Simulation summary

Task: estimate the AM05 result for Ca3SrS in Pm-3m.
Answer: cell volume per atom 35 Å³ per atom

Task: estimate the DFT-PBE result for W3Hf5Si6Ge2 in Pmm2 (+2.4% uniaxial strain along [010]).
Answer: electronic DOS in a window of about ±0.4 eV centered on the Fermi energy 0.416 states/eV per atom

Q: What does PET-MAD-S 1.6 (machine-learned potential) give for L1₁-ordered PtCu (-1% biaxial strain in the (0001) plane)?
A: The strain energy is 2.993 meV per atom and the ⟨σ∥⟩ (tension positive) is -3.611 GPa.

Q: What does vdW-DF-cx give for CdSnHg2Se4 in Pmmm (-1.5% biaxial strain in the (001) plane) (remark: doubtful: the k-mesh, or the interpolation on it, may be too coarse)?
A: The electronic DOS in a window of about ±0.2 eV centered on the Fermi energy is 0.185 states/eV per atom.

Q: What does DFT (LDA) give for ScGe2SbTe5 in P3m1 (+1.5% shear strain between [11-20] and [0001])?
A: The calculated direct gap Eg,dir is 0.376 eV.

Task: estimate the SevenNet-l3i5 (machine-learned potential) result for Ge2Bi2Te5 in Cm (-3% uniaxial strain along [010]).
Answer: strain energy 9.889 meV per atom and σ_uniaxial (tensile > 0) -3.236 GPa

Q: What does rev-vdW-DF2 give for WMo2VSe8 in Pmm2 (on the lattice of WMo2VS8)?
A: The average distance from each atom to its closest neighbor is 2.477 Å and the Se-site bond length averaged over the 3 nearest neighbours is 2.486 Å.

Q: What does DFT (LDA) give for SiC in Ama2?
A: The cell volume per atom is 11 Å³ per atom.
As measured, SiC (R3m) has a volume of 10.33 Å³/atom (diffraction).

Q: What does DFT-PBE give for cubic perovskite CaSnO3 in Pm-3m (at 1.5 GPa) (remark: doubtful)?
A: The direction-averaged hole mass mh (harmonic mean) is 1.047 m_0.

Task: estimate the DFT-r2SCAN result for ordered Sc0.75Al0.25N in P-43m (+0.75% uniaxial strain along [110]).
Answer: calculated direct gap Eg,dir 2.888 eV

Task: estimate the DFT-r2SCAN result for BaSr2Sn3O9 in P4/mmm (remark: doubtful: it includes the strain energy of another functional's geometry).
Answer: ΔHf -2.5 eV per atom

Q: What does MACE-MPA-0 (machine-learned potential) give for HfVS4 in P-4m2 (remark: doubtful)?
A: The lowest optical phonon frequency at Γ (imaginary shown as negative) is 58.08 cm-1.

Q: What does DFT-r2SCAN give for CdHg2Zn2Te5 in Imm2 (+0.75% uniaxial strain along [100]) (remark: without LO-TO splitting)?
A: The maximum zone-center phonon frequency (no LO-TO splitting) is 176 cm-1.

Q: What does DFT (LDA) give for In2AlPAs2 in Cm (+1.6% uniaxial strain along [010], other dimensions held)?
A: The calculated direct gap Eg,dir is 0.593 eV.

Q: What does DFT-PBE give for RuNbO4 in Cmmm (at 15 GPa)?
A: The cell volume per atom is 11 Å³ per atom.

Task: estimate the DFT-PBEsol result for In2GaAlAs4 in Pmm2 (+2.4% biaxial strain in the (010) plane).
Answer: calculated E_gap 0.0 eV